First-principles data

B2GP-PLYP-D3(BJ)//ωB97X-D3(BJ) gives the gas-phase dissociation AlMe2(OMe) → AlMe(OMe) + CH3 (remark: not checked against measurements) a bond dissociation energy D_0 of 3.43 eV. r2SCAN gives an In atom (bonded to 5 O; 3.99 Å from the defect) at an O vacancy (charge +2; the missing O was bonded to 2 In and 2 Zn; nearest metals Zn at 2.3 Å, In at 2.5 Å, Zn at 3.1 Å, Ga at 3.3 Å and In at 3.3 Å) in amorphous InGaZnO4 of low density (5.24 g/cm³) (remark: such values missed their lab check, which had only other elements; a learned potential made the glass) a ¹¹⁵In nuclear quadrupole coupling constant (C_Q) of 199 MHz and a η (EFG) of 0.49. r2SCAN with HSE06 band edges predicts that La on Ta's site in B-Ta2O5 in C2/c has a lowest stable charge state of -2 e. r2SCAN predicts that 1.85 at.% Ga-substituted Si (Fd-3m, impurity density 9.2×10²⁰ cm⁻³) (neutral dopants on a regular lattice, r2SCAN cell of the dopant-free crystal) (remark: not checked against measurements) has a calculated ΔEg from dopant-induced strain only of 0.004 eV. ωB97M-V//ωB97X-D3(BJ) gives electron-impact ion-pair formation from gas-phase MnI3 giving MnI2⁺ and I⁻ (remark: not checked against measurements; spin-contaminated) an Eth (thermochemical, 0 K) of 7.29 eV. r2SCAN+rVV10 predicts that P21/c ZrO2 with 6.25% of the cations replaced by Sc, charge-balanced by O vacancies at 1.56% site concentration (epitaxially strained to the (001) plane of the polar phase at +2% biaxial strain, in its own lowest-energy orientation, single Zr30Sc2O63 SQS) has an average Bader charge per Sc atom of 2.11 e, an average Bader charge per Zr atom of 2.68 e and an average Bader charge per O atom of -1.34 e. r2SCAN on r2SCAN+rVV10 geometries gives a surface Si atom (bonded to 3 Si, and to S of the adsorbate; 0.3 Å below the adsorbate-free surface's top heavy atom) beside reacted SF4 (split into FS (on Si) and 3 × F (on Si)) on pristine p(2×2)-reconstructed Si(100) with buckled dimers (surface coverage 0.85 nm⁻²) (remark: other products may be lower) an atoms-in-molecules (AIM) charge on Si in the ground state of 0.62 e and a Bader charge on core-ionised Si, counting the hole's positive charge of -0.74 e. HSE06 predicts that Bi on Zn's site in wurtzite ZnO in P63mc (in its lowest form at each charge) (remark: not checked against measurements) has a transition level ε(+/2+) measured from the VBM of 0.38 eV, a d(ET − EV)/dp, +2/+1 level of -16 meV/GPa and a shift per unit pressure of the (+2/+1) trap depth measured from the conduction band edge, EC − ET of 32 meV/GPa. transition-state theory on rev-vdW-DF2//r2SCAN+rVV10 predicts that the reaction HfCp(NMe2)3 → C11H22HfN3* + H* (by C-H scission; HfCp(NMe2)3 = (cyclopentadienyl)tris(dimethylamido)hafnium) at a full inhibitor layer of acetic acid (bound by AcOH → C2H3O2* + ½ H2; 6.7 per nm²), less one molecule per cell, on bare copper(111) (10 Pa gas pressure, 1.48 nm² cell) (remark: not checked against measurements; a product has no bond to the surface, and might desorb; an unconfirmed saddle; with estimated vibrations) has a log10 of the rate constant of the reverse reaction in s⁻¹ at 250 °C of 9.0. optB88-vdW//rev-vdW-DF2 gives a (111) slab of IrSi in #62 (outer planes as cut: Ir/Si2/Ir/Si at depths of 0.0/0.1/0.2/0.5 Å, axes: 5.6 × 3.3 × 6.3 Å) (remark: not checked against measurements) a work function Φ of 5.07 eV. When IrSi (Pnma) is measured, the work function is 5.08 eV (photoemission in UHV). PBEsol ΔSCF on HSE06 geometries predicts that an added Sb atom (bonded to 3 Si at 2.55 to 2.65 Å and 1 Hf at 3.34 Å; 0.3 Å into the Si from the interface) at a Si dangling bond (backed by three Si) with Sb in place of the Si (charge 0; 0.3 Å into the Si from the interface) in a stack of HfO2 on (001) silicon (remark: atoms' shifts narrowly missed their lab check; one small model of the interface) has a difference of the Sb 3d binding energy from that of gaseous SbH3 (the solid's counted from the valence band maximum of Si, and the gas's from the vacuum level) of -7.59 eV. r2SCAN predicts that an interstitial Pd atom (Pd_{i}) in α-quartz SiO2 (remark: the spin is unsure; a lower state may be missing) has a number of unpaired electrons in the +2 charge state of 2, a number of unpaired electrons in the +1 charge state of 1, a number of unpaired electrons in the 0 charge state of 0.0, a number of unpaired electrons in the -1 charge state of 1, a number of unpaired electrons in the -2 charge state of 0.0 and a Pd local moment for q = +2 (PAW sphere) of 1.43 Bohr magnetons. transition-state theory with Eckart tunneling on CCSD(T)//ωB97X-D3(BJ) gives the gas-phase ligand exchange ZrCl4 + SiH3N(CH3)2 → Zr(N(CH3)2)Cl3 + SiH3Cl (remark: not checked against measurements; its basis overbinds saddles with such heavy atoms, so the barrier is probably too low) a log10 of the high-pressure-limit rate constant (cm³ molecule⁻¹ s⁻¹) at 100 °C of -18.8, a log10 of the high-pressure-limit rate constant (cm³ molecule⁻¹ s⁻¹) at 200 °C of -18.0, a log10 of the high-pressure-limit rate constant (cm³ molecule⁻¹ s⁻¹) at 300 °C of -17.5 and a log10 of the high-pressure-limit rate constant (cm³ molecule⁻¹ s⁻¹) at 400 °C of -17.1. scalar-relativistic r2SCAN predicts that an isolated pair of neutral Li and Al atoms (lowest electronic state found, spin-unrestricted) has an expectation value of the S² operator with the atoms 0.05 Å apart of 2.01, an expectation value of the S² operator with the atoms 0.07 Å apart of 2.01, an expectation value of the S² operator with the atoms 0.1 Å apart of 2.01, an expectation value of the S² operator with the atoms 0.125 Å apart of 2.01, an expectation value of the S² operator with the atoms 0.15 Å apart of 2.01 and an expectation value of the S² operator with the atoms 0.2 Å apart of 2.02. r2SCAN predicts that a freestanding 1.21 nm (100) film of TaAs in #109 (7 monolayers) (remark: not checked against measurements; magnetic here, unlike the bulk, perhaps spuriously) has an E − E_bulk per atom at 0 K of 0.434 eV atom⁻¹ and an energy relative to bulk, normalised to the nominal surface area (T = 0 K) of 2.41 J m⁻². optB88-vdW//r2SCAN+rVV10 predicts that the reaction SiH2Cl2 → SiH2Cl* + Cl* on p(2×2) asymmetric-dimer structure of clean Ge(100) (1.28 nm² of surface per supercell) (remark: r2SCAN+rVV10 missed its lab check on barriers; a lower path may exist) has an ETS − EIS, with the adsorbed state as initial state (IS) of 0.35 eV and a saddle-point energy relative to the isolated reactants of -0.14 eV.